Crystal; Symmetry; System; Functional; Calculated E_g [eV]; observed
tetragonal CrAl₈(001) surface; I4/mmm, tetragonal; 7.8 Å film; DFT (PBEsol); 0.0; -
Y₂ZnIn; -; film with its surfaces parallel to the (110) planes, about 10 Å thick, with Sn for the outermost In; DFT (r2SCAN); 0.0; -
hexagonal Sr₃NBi; P6₃/mmc, hexagonal; -; HISS+SOC; 0.8; Sr3NBi (Pm-3m): band gap 0.89 eV (powder, diffuse reflectance)
monoclinic Cs₃BAs₂; C2/c, monoclinic; -; hybrid DFT (HSE06); 2.2; Cs3BAs2 (monoclinic): band gap 1.8 eV (single crystal)
Ga2SnTe; I-42d; (110) surface, 10.9 Å film; hybrid DFT (HSE06); 1.0; -
Sn2BO3Br; P321; -; hybrid DFT (HSE06); 3.4; -
Mg₈La; -; film with its surfaces parallel to the (110) planes, about 14 Å thick ({100} on the underlying cubic axes); DFT (r2SCAN); 0.0; -
PtCuAl; -; film with its surfaces parallel to the (110) planes, about 8 Å thick, with Ni for the outermost Cu; hybrid DFT (HSE06); 0.0; -
trigonal RhNi₂Te₆(101̄0) surface; P3̄1m, trigonal; 11.6 Å film; hybrid DFT (HSE06); 0.0; -
tetragonal La₄PdAg₃; P4/mmm, tetragonal; -; AM05; 0.0; -
wolframite-type gallium orthoniobate(001) surface; -; 12.4 Å film; hybrid DFT (HSE06); 4.3; -
monoclinic Cr₂Ga₂Se₃S₃; Cm, monoclinic; -; hybrid DFT (HSE06); 1.4; -
monoclinic Mg₂Pd₄Sn₃(110) surface; C2/m, monoclinic; 7.8 Å film; r2SCAN+SOC; 0.0; -
tetragonal Mg₃TaPd₄(110) surface; P4/mmm, tetragonal; 8.3 Å film; HSE12s; 0.0; -
orthorhombic TiTaMo₂(001) surface; Cmcm, orthorhombic; 4.5 Å film; hybrid DFT (HSE06); 0.0; -
scandium orthoaluminate; -; film with its surfaces parallel to the (010) planes, about 8 Å thick (on the ordered crystal's own axes), with Ga for the outermost Sc; HISS+SOC; 5.4; -